| Compound | Space group | Method | HSE06 BTE fraction of phonon thermal conductivity arising from intermode tunneling at 300 K [%] | κ_L,max/κ_L,min at 300 K (HSE06, BTE) | HSE06 Boltzmann-transport lattice thermal conductivity κ_l along the poorest-conducting direction at 300 K [W/m-K] | Average phonon linewidth-to-frequency ratio at 300 K from the Boltzmann transport equation with HSE06 [%] | κ_l,avg (HSE06, T = 300 K) [W/m-K] | measured |
|---|---|---|---|---|---|---|---|---|
| c-BAs | - | Boltzmann equation in the hybrid HSE06 | 0.00 | 1.00 | 1572.22 | 0.00 | 1572.22 | thermal conductivity 1200 W/(m K) (300 K) |
| RbHoTe4 | P4/nbm, No. 125 | Boltzmann equation in the hybrid HSE06 | 9.11 | 3.62 | 0.41 | 2.50 | 1.1 | - |
| ZnSiAsP | I2_12_12_1, No. 24 | Boltzmann equation in the hybrid HSE06 | 0.00 | 1.05 | 19.12 | 0.70 | 19.72 | - |
| LaCoN3 | C2/m, No. 12 | Boltzmann equation in the hybrid HSE06 | 8.76 | 1.82 | 1.88 | 4.37 | 2.41 | - |